Crystal, Space group, Case, observed, Method, Result
monoclinic In2GeSiO7, Cm, "Sn_Ge defect, 1-in-4 replacement", -, PBEsol, lattice constant a 6.550 Å; lattice constant b 8.811 Å; lattice constant c 4.911 Å; mean distance from the doped site to its 4 nearest neighbours 1.948 Å; change in volume per atom 1.435 %
orthorhombic TaW2MoN4, Amm2, -, -, r2SCAN, lattice constant a 2.879 Å; lattice constant b 5.764 Å; lattice constant c 9.995 Å
Zn6GaAl3O12, Cm, -, -, PBE, lattice constant a 28.05 Å; lattice constant b 3.164 Å; lattice constant c 5.480 Å; density 5.029 g/cm³; mean distance to the nearest neighbour 1.949 Å; β of the conventional cell 93.73 °
trigonal ordered Cd0.5Zn0.5Te, P3m1, "Li_Cd defect, doped with 25% lithium and biaxially strained by -0.5% in the (0001) plane", -, PBE, lattice constant a 4.474 Å; lattice constant c 7.444 Å; mean distance from the doped site to its 4 nearest neighbours 2.721 Å; change in volume per atom -0.785 %
orthorhombic CdIn2S4, Ama2, "Ge_In defect (site 1 of 2), 1-in-8 replacement", -, r2SCAN, lattice constant a 8.135 Å; lattice constant b 8.032 Å; lattice constant c 11.21 Å; mean distance from the doped site to its 4 nearest neighbours 2.398 Å; change in volume per atom -0.433 %
tetragonal Cu2Co2AsSb, P4mm, -, -, PBE, lattice constant a 3.863 Å; lattice constant c 5.856 Å
trigonal CaMg2As2, P-3m1, -, "a = 4.34, c = 7.13 Å (Al2CaSi2 type, X-ray diffraction)", PBEsol, lattice constant a 4.338 Å; lattice constant c 7.040 Å
tetragonal YTiGe, P4/nmm, -, "a = 4.049, c = 7.63 Å (diffraction)", PBEsol, lattice constant a 4.011 Å; lattice constant c 7.584 Å
trigonal TiSSe, P3m1, "Sb_Se defect (site 2 of 3), doped with 8.33% antimony", -, PBE+D3(BJ), lattice constant a 3.415 Å; lattice constant c 17.20 Å; mean distance from the doped site to its 3 nearest neighbours 2.850 Å; change in volume per atom -0.027 %
galena (PbS), Fm-3m, "Te_S defect, 1-in-16 replacement", -, PBE, lattice constant a 6.048 Å; mean distance from the doped site to its 6 nearest neighbours 3.143 Å; change in volume per atom 1.988 %
rocksalt AlN, -, -, "a = 4.045 Å (rock-salt (B1), X-ray powder diffraction); AlN (P63mc): density = 3.3 g/cm³ (ceramic, 99% purity)", r2SCAN, lattice constant a 4.034 Å; density 4.148 g/cm³; mean distance to the nearest neighbour 2.017 Å; shortest distance between two atoms 2.017 Å
trigonal Hf4S5ClSe2, P3m1, middle dopant pair, -, r²SCAN+D3(BJ), lattice constant a 7.269 Å; lattice constant c 12.01 Å; shortest distance between the two Cl atoms 5.106 Å
trigonal HfMoC2, P-3m1, "Na_Hf defect, 1-in-9 replacement", -, PBE, lattice constant a 3.136 Å; lattice constant c 5.589 Å; mean distance from the doped site to its 6 nearest neighbours 2.436 Å; change in volume per atom -0.414 %
Zr2CSn MAX phase, -, -, "a = 3.36, c = 14.6 Å", PBE, lattice constant a 3.377 Å; lattice constant c 14.70 Å
monoclinic Sc2InN3, C2/m, -, -, PBEsol, lattice constant a 16.60 Å; lattice constant b 3.212 Å; lattice constant c 5.560 Å
trigonal ordered Mg0.5Zn0.5Se, P3m1, "Al_Zn defect, 1-in-9 replacement", -, r2SCAN, lattice constant a 4.130 Å; lattice constant c 6.712 Å; mean distance from the doped site to its 4 nearest neighbours 2.469 Å; change in volume per atom 1.070 %
Cd5SeTe4, Cm, "Al substituting for Cd (site 3 of 5), 1 in 15", -, PBEsol, lattice constant a 7.893 Å; lattice constant b 4.549 Å; lattice constant c 18.59 Å; mean distance from the doped site to its 4 nearest neighbours 2.660 Å; change in volume per atom -0.088 %
trigonal MgCdZnO3, P3m1, "Ga_Zn defect, 1-in-4 replacement", -, PBEsol, lattice constant a 3.096 Å; lattice constant c 7.796 Å; mean distance from the doped site to its 6 nearest neighbours 2.059 Å; change in volume per atom 0.989 %
B2Te5, I4/m, "Zn substituting for B, 1 in 8", -, PBE, lattice constant a 7.924 Å; lattice constant c 6.298 Å; mean distance from the doped site to its 4 nearest neighbours 2.626 Å; change in volume per atom 0.560 %
rhombohedral PtTe, R-3m, "Au_Pt defect, 1-in-14 replacement", -, PBE+D3(BJ), lattice constant a 3.976 Å; lattice constant c 19.67 Å; mean distance from the doped site to its 6 nearest neighbours 2.724 Å; change in volume per atom 0.444 %
W2SSe3, C2/m, "Cl substituting for Se (site 2 of 3), 16.7% Cl", -, PBE+D3(BJ), lattice constant a 26.07 Å; lattice constant b 3.222 Å; lattice constant c 5.573 Å; mean distance from the doped site to its 3 nearest neighbours 2.542 Å; change in volume per atom -0.789 %
cubic AuSn2, Fm-3m, -, -, PBEsol, lattice constant a 6.677 Å
orthorhombic LaScO3, Pnma, "Sr_La defect, 1-in-8 replacement", -, PBEsol, lattice constant a 5.764 Å; lattice constant b 8.049 Å; lattice constant c 5.641 Å; mean distance from the doped site to its 8 nearest neighbours 2.678 Å; change in volume per atom 0.149 %
trigonal Al2NP, P3m1, -, -, PBEsol, lattice constant a 3.461 Å; lattice constant c 5.788 Å; density 2.737 g/cm³; mean distance to the nearest neighbour 2.029 Å; shortest distance between two atoms 1.904 Å
Al, -, -, a = 4.05 Å (99.971% purity), PBEsol, lattice constant a 4.016 Å
monoclinic NaFeO2, C2/m, "Pb_Na defect, 1-in-8 replacement", -, PBE, lattice constant a 5.407 Å; lattice constant b 3.047 Å; lattice constant c 5.738 Å; mean distance from the doped site to its 6 nearest neighbours 2.459 Å; change in volume per atom 3.307 %
orthorhombic Al2Se2ClBr, Pmm2, "at a (001) biaxial strain of -1.2%, indices referred to the ordered structure's axes", -, PBE+D3(BJ), lattice constant a 3.487 Å; lattice constant b 5.110 Å; lattice constant c 7.498 Å
orthorhombic FeSbO4, F222, -, -, r2SCAN, lattice constant a 5.474 Å; lattice constant b 5.476 Å; lattice constant c 9.887 Å
InGaO3, R3c, -, -, PBE, lattice constant a 5.323 Å; lattice constant c 14.03 Å; density 6.731 g/cm³; mean distance to the nearest neighbour 1.998 Å; mean distance from Ga to its 6 nearest neighbours 2.054 Å
Cd2SeTe, P3m1, -, -, PBEsol, lattice constant a 4.447 Å; lattice constant c 7.280 Å; density 5.745 g/cm³; mean distance to the nearest neighbour 2.683 Å; shortest distance between two atoms 2.637 Å
Sn2GeSi, R3m, "Sb substituting for Sn (next to 1 Ge and 3 Si), 25% Sb", -, r2SCAN, lattice constant a 4.382 Å; lattice constant c 41.04 Å; mean distance from the doped site to its 4 nearest neighbours 2.626 Å; change in volume per atom 1.821 %
trigonal Sc2AlN3, P-3m1, -, -, PBEsol, lattice constant a 3.075 Å; lattice constant c 7.474 Å; density 4.310 g/cm³; mean distance to the nearest neighbour 2.153 Å; shortest distance between two atoms 2.103 Å